Calculated properties

HfFe$_{8}$Al$_{4}$ (space group I4/mmm)
functional: r2SCAN
net moment: 1.4 μB per atom

Sc$_{3}$Rh$_{4}$Ge$_{4}$ (space group Immm)
functional: r2SCAN
volume: 16 Å³ per atom

Cs4BiZnCl3 (space group P3m1)
functional: r²SCAN+rVV10
density: 4.21 g/cm³
energy above competing phases: 31 meV/atom
cohesive energy: 2.91 eV/atom
states at Fermi level: 0.01 per eV per atom

Y2S3 (space group Fddd)
functional: HSE06
calculated band gap: 2.7 eV
lab value: Y2S3 (monoclinic, P21/m): band gap = 2.58 eV

LuB$_{2}$C$_{2}$ (space group P4/mbm)
functional: r2SCAN
density: 7.57 g/cm³
energy above competing phases: 19 meV/atom
cohesive energy: 6.87 eV/atom
states at Fermi level: 0.15 per eV per atom

HfTaTc$_{2}$ (space group Fm$\bar{3}$m)
functional: r2SCAN
volume: 16 Å³ per atom

TaNb$_{3}$O$_{5}$ (space group I$\bar{4}$m2)
functional: r2SCAN
energy of formation: -2.4 eV per atom

KB2H7 (space group C2)
functional: r2SCAN
energy of formation: -0.3 eV per atom

CoFe$_{3}$O$_{6}$ (space group P$\bar{1}$)
functional: r²SCAN+U
energy of formation: -1.5 eV per atom

Cs2K2AuSb (space group P-6m2)
functional: r²SCAN+rVV10
density: 4.62 g/cm³
energy above competing phases: 55 meV/atom
cohesive energy: 2.12 eV/atom

pyrite-type manganese ditelluride (space group Pa$\bar{3}$)
functional: r2SCAN
density: 6.13 g/cm³
energy above competing phases: -14 meV/atom
cohesive energy: 2.99 eV/atom
states at Fermi level: 0.02 per eV per atom
lab value: density = 6.15 g/cm³ (from lattice constant)

LaBi3Fe4O12 (space group R3)
functional: r²SCAN+U
largest atomic moment: 3.93 μB
magnetisation: 0.00 T
lead of parallel spins over the best other order: -221 meV per magnetic atom

KCa$_{2}$Ta$_{3}$O$_{10}$ (space group Amm2)
functional: r2SCAN
net moment: 0.0 μB per atom

Ba$_{2}$PI (space group R$\bar{3}$m)
functional: the RPA on the volume (on PBEsol's orbitals)
volume by the RPA: 39.61 Å³ per atom

AgCuO2 (space group P63/mmc)
functional: r2SCAN
largest atomic moment: 0.98 μB
magnetisation: 0.00 T
lead of parallel spins over the best other order: -9 meV per magnetic atom

Pb$_{2}$GaF$_{7}$ (space group I$\bar{4}$2d)
functional: PBE
density: 6.39 g/cm³
energy above competing phases: 116 meV/atom
cohesive energy: 4.03 eV/atom

LaCu$_{2}$BS$_{4}$ (space group I$\bar{4}$2m), gap: HSE06, wavelength: 589, thickness: 500
functional: r²SCAN with independent particles and HSE06's gap, where absorption reaches 1 per μm
photon energy at which absorption reaches 1 per μm: 2.23 eV

scheelite-type yttrium vanadate (space group I4$_{1}$/a)
functional: HSE06
calculated least direct gap: 4.40 eV
lab value: YVO4 (zircon, I41/amd): band gap = 3.8 eV (single crystal, optical absorption and reflectance)

KY(CO$_{3}$)$_{2}$ (potassium yttrium carbonate) (space group R$\bar{3}$)
functional: r²SCAN+rVV10
net moment: 0.0 μB per atom

KCr5Te4Se4 (space group C2/m)
functional: r2SCAN
density: 5.48 g/cm³
cohesive energy: 3.44 eV/atom

Na$_{2}$MgCuH$_{6}$ (space group Fm$\bar{3}$m)
functional: r2SCAN
volume: 10 Å³ per atom

TlReSe$_{2}$ (space group R3)
functional: r²SCAN+rVV10
density: 8.24 g/cm³
energy above competing phases: 132 meV/atom
cohesive energy: 4.28 eV/atom

LiAg$_{2}$FeF$_{6}$ (space group Fm$\bar{3}$m)
functional: HSE06
volume: 12 Å³ per atom

ZnCr$_{2}$TeSe$_{3}$ (space group R$\bar{3}$m)
functional: PBEsol
density: 5.93 g/cm³
states at Fermi level: 0.07 per eV per atom

SrZnBiH (space group P3m1)
functional: r2SCAN
density: 6.69 g/cm³
energy above competing phases: -59 meV/atom
cohesive energy: 2.60 eV/atom

Fe$_{4}$GeN$_{5}$ (space group I$\bar{4}$)
functional: r2SCAN
largest atomic moment: 3.22 μB
magnetisation: 0.00 T
lead of parallel spins over the best other order: -488 meV per magnetic atom

K$_{5}$NaS$_{3}$ (space group P3m1)
functional: HSEsol
calculated least direct gap: 3.31 eV
density: 1.85 g/cm³
energy above competing phases: 33 meV/atom

SrLa$_{2}$ZnO$_{5}$ (space group I4/mcm)
functional: PBE
net moment: 0.0 μB per atom

LaAcAg$_{2}$P$_{4}$ (space group Cm)
functional: r²SCAN+rVV10
density: 6.79 g/cm³
energy above competing phases: 57 meV/atom
cohesive energy: 4.47 eV/atom
states at Fermi level: 0.14 per eV per atom

K$_{2}$PtAs$_{2}$Se$_{6}$ (space group P$\bar{3}$)
functional: HSE06
calculated least direct gap: 1.72 eV

KYS2 (space group P63/mmc)
functional: HSE06
calculated least direct gap: 4.01 eV

RbYbBr3 (space group Pnma)
functional: r²SCAN+rVV10
volume: 34 Å³ per atom